| Crystal | Space group | Case | Theory | Remark | Result | measured |
|---|---|---|---|---|---|---|
| AgTaO3 | R-3c | - | DFT-PBEsol | - | B_0 199 GPa | - |
| nickeline (NiAs) | P63/mmc | +2% biaxial strain in the (0001) plane, other dimensions held | DFT-r2SCAN | - | bulk resistivity at room temperature 17.2 μΩ-cm | unstrained NiAs (P63/mmc): resistivity = 34 μΩ cm (powder, 300 K, four-lead) |
| antifluorite Mg2Sn | - | - | DFT (LDA) | - | density of states within about 0.2 eV of the Fermi energy 0.073 states/eV per atom | - |
| rocksalt HfN | - | - | AM05 | - | E_form -2.06 eV/atom | formation enthalpy = -88.24 kcal/mol, or -1.913 eV/atom (cubic) |
| ScInN2 | R3m | - | MACE-MPA-0+D3(BJ) (machine-learned potential) | - | volume 15.0 Å3/atom | - |
| Nb2ZrC | P6_3/mmc | in the Nb2InC lattice | DFT-PBEsol | - | density of states within about 0.2 eV of the Fermi energy 0.988 states/eV per atom | - |
| CuAl2-type Ta2Ni | I4/mcm | - | DFT-r2SCAN | - | ρ_ab (phonon-limited, 300 K) 48.03 μΩ-cm; phonon contribution to the c-axis resistivity at 300 K 31.64 μΩ-cm; electron-phonon coupling constant λ 0.552; electron mean free path (EMFP) at 300 K 2.999 nm | - |
| NiAl3 | P-6m2 | - | DFT-r2SCAN | - | density of states within about 0.2 eV of the Fermi energy 0.395 states/eV per atom | - |
| defect chalcopyrite HgAl2Se4 | I-4 | - | PET-OMAD-S (machine-learned potential) | - | B_0 36 GPa | bulk modulus = 66 GPa (defect chalcopyrite) |
| 6H-SiC | P6_3mc | uniaxial [0001] strain of +1.6% | GFN1-xTB (tight binding) | - | theoretical E_g (direct) 2.939 eV | unstrained SiC (3C, F-43m): smallest direct gap = 6.0 eV (298 K) |
| SnSiO4 | I-4 | uniaxial [001] strain of -1.2% | GLLB-SC | doubtful | reciprocal of the direction-averaged inverse hole effective mass 4.778 mₑ | - |
| chalcopyrite Ga2PAs | - | - | PET-OMAD-S (machine-learned potential) | without LO-TO splitting | highest-frequency Γ mode without LO–TO splitting 359 1/cm | - |
| TiAlN | I-4m2 | - | DFT (LDA) | - | theoretical bandgap energy 0.00 eV | - |
| MgHg2S3 | I-4m2 | - | PET-OMAD-S (machine-learned potential) | - | volume 24.3 Å3/atom | - |
| TiRhAl2 | P4/mmm | - | PW91 | - | E_form -0.65 eV/atom | - |
| Rb3TaO8 | I-42m | - | PBEsol+U | doubtful | reciprocal of the direction-averaged inverse hole effective mass 3.917 mₑ | - |
| CdZnSe2 | P-4m2 | - | DFT-PBEsol | - | E_form -0.60 eV/atom | - |
| MgSiN2 | R-3m | - | DFT-PBEsol | - | theoretical bandgap energy 4.26 eV | MgSiN2 (wurtzite-type superstructure, orthorhombic, Pna21): band gap = 5.6 eV (powder, X-ray absorption and emission spectroscopy) |
| rocksalt CaO | Fm-3m | uniaxial [111] strain of -1.6% | rev-vdW-DF2 | - | reciprocal of the direction-averaged inverse hole effective mass 0.839 mₑ; strain energy E_s 2.088 meV atom⁻¹; σ (uniaxial, tension positive) -2.954 GPa | - |
| NaTaP2 | R-3m | - | DFT-HSE06 | - | theoretical bandgap energy 0.00 eV | - |
| hexagonal NbB2 | - | - | DFT-PBEsol | - | ρ × λ (directional average) 6.057 10⁻¹⁶ Ω m²; basal-plane ρλ 6.182 10⁻¹⁶ Ω m²; ρ_0 × λ (∥ c) 5.821 10⁻¹⁶ Ω m²; ν_H 0.208; longitudinal acoustic velocity (polycrystalline average) 9.236 km/s; isotropic aggregate V_S 5.607 km/s | - |
| K2NaRhF6 | Fm-3m | - | DFT-PBEsol | doubtful | reciprocal of the direction-averaged inverse hole effective mass 6.099 mₑ | - |
| HfTiCN | P4/mmm | - | SevenNet-0 (machine-learned potential) | - | polycrystalline shear modulus in the Voigt-Reuss-Hill approximation 144.9 GPa; Hill-averaged Young's modulus 368.8 GPa; C11 511.9 GPa; C12 276.5 GPa; C13 101.2 GPa; C33 483.9 GPa | - |
| WC-type NbN | P-6m2 | - | RPBE | - | density of states within about 0.4 eV of the Fermi energy 0.130 states/eV per atom | - |
| AuCu | P4/mmm | in the NiCu lattice | DFT-PBE | - | basal-plane ρλ 8.870 10⁻¹⁶ Ω m²; ρ_0 × λ (∥ c) 7.026 10⁻¹⁶ Ω m² | - |
| NiAs-type RhTe | - | - | DFT-r2SCAN | - | E_form -0.34 eV/atom | - |
| hexagonal VB2 | - | uniaxial [11-20] strain of -0.75% | DFT-PBEsol | - | unit-cell parameter a 2.978 Å; unit cell dimension c 2.993 Å; density 5.266 g/cm³; mean nearest-neighbor separation 1.900 Å; smallest first-neighbour distance of vanadium 2.273 Å; longest V bond length in the first coordination shell 2.283 Å | unstrained VB2 (hexagonal, P6/mmm): a = 3, c = 3.1 Å, density = 5.06 g/cm³ |
| SrSi | Cmcm | in the CaSi lattice | DFT (LDA) | doubtful | ⟨v_F⟩ 3.315 10⁵ m/s | - |
| Ta2NbN3 | P-6m2 | - | DFT-r2SCAN | - | unit-cell parameter a 2.942 Å; unit cell dimension c 8.648 Å; density 12.73 g/cm³; mean nearest-neighbor separation 2.223 Å | - |
| CaC2-type BaO2 | - | - | DFT-PBEsol | - | B_0 80 GPa | bulk modulus = 105 GPa |
| β-Mg2Si | - | uniaxial [111] strain of +1.6% | DFT-PBE | - | volume 22.0 Å3/atom | unstrained Mg2Si (Fm-3m): volume = 21.22 Å³/atom (diffraction) |
| InP3 | R-3m | - | DFT-PBEsol | - | density 4.407 g/cm³; mean nearest-neighbor separation 2.318 Å; unit-cell parameter a 7.432 Å; unit cell dimension c 9.818 Å; average In-site bond length (6 nearest neighbors) 2.752 Å | a = 7.449, c = 9.885 Å (X-ray diffraction) |